DFT results

Q: What does SevenNet-l3i5 (machine-learned potential) give for aluminum-site cadmium (site 7 of 7) in triclinic Al13Os4 in P-1, #2 (1 in 26)?
A: The substitution energy is 1.26 eV.

Q: What does PBE give for iridium-site palladium in hexagonal Co3Ir in P63/mmc, #194 (1 in 6)?
A: The a is 5.154 Å, the c-axis length is 4.125 Å, the ⟨d_NN⟩ (dopant site, 12-fold coordination) is 2.587 Å and the volume change per atom is 0.675 %.

Task: estimate the PBEsol result for tetragonal Fe2ZrSi2 in I4/mmm, #139.
Answer: formation energy per atom -0.73 eV per atom

Q: What does PET-OMat-S (machine-learned potential) give for monoclinic Co3NiSi2 in P21/m, #11?
A: The formation energy per atom is -0.47 eV per atom.

Task: estimate the PBE result for neutral indium on the aluminum site (6-fold site) in monoclinic ordered In0.5Ga0.5AlO3 in Cm, #8 (30-atom cell).
Answer: average outward displacement of the defect's nearest neighbors 0.182 Å and largest displacement magnitude among host-lattice atoms 0.243 Å

Task: estimate the PBE result for a (001) thin film of ScP (about 11 Å thick, with Y for the outermost Sc).
Answer: electron work function 3.85 eV

Task: estimate the PET-OMat-S (machine-learned potential) result for monoclinic Pt4NiPdSi3 in Pm, #6.
Answer: formation energy per atom -0.64 eV per atom

Task: estimate the PET-OMAD-S (machine-learned potential) result for tetragonal AgTe2Se in I4/mmm, #139.
Answer: Debye temperature Θ_D from the average sound velocity 195.8 K

Q: What does PBE+D3 give for silicon-site tin in 1H-CaAlSi in P-6m2, #187 (1 in 8)?
A: The density of electronic states g(E) within roughly 0.4 eV on either side of the Fermi level is 0.337 states/eV per atom.

Task: estimate the r²SCAN result for a neutral Ca vacancy in LiCaN in Pnma (24-atom cell).
Answer: net spin magnetisation per cell 2 μB and maximum local spin moment 0.464 μB

Q: What does PBE give for the (001) face of monoclinic FePtSi2 in P21, #4 (4.7 Å film) (remark: doubtful)?
A: The ionization energy is 5.14 eV.

Task: estimate the PBEsol result for monoclinic WO2 in P21/c, #14.
Answer: atomic volume 9.9 Å³ per atom
When it is measured, the volume is 11.09 Å³/atom (diffraction).